| Crystal | Space group | Method | Debye characteristic temperature [K] | measured |
|---|---|---|---|---|
| YTe$_3$ | Cmcm, #63 | HSEsol | 206 | Debye temperature 183.8 K (single crystal, calorimetric, relaxation calorimetry) |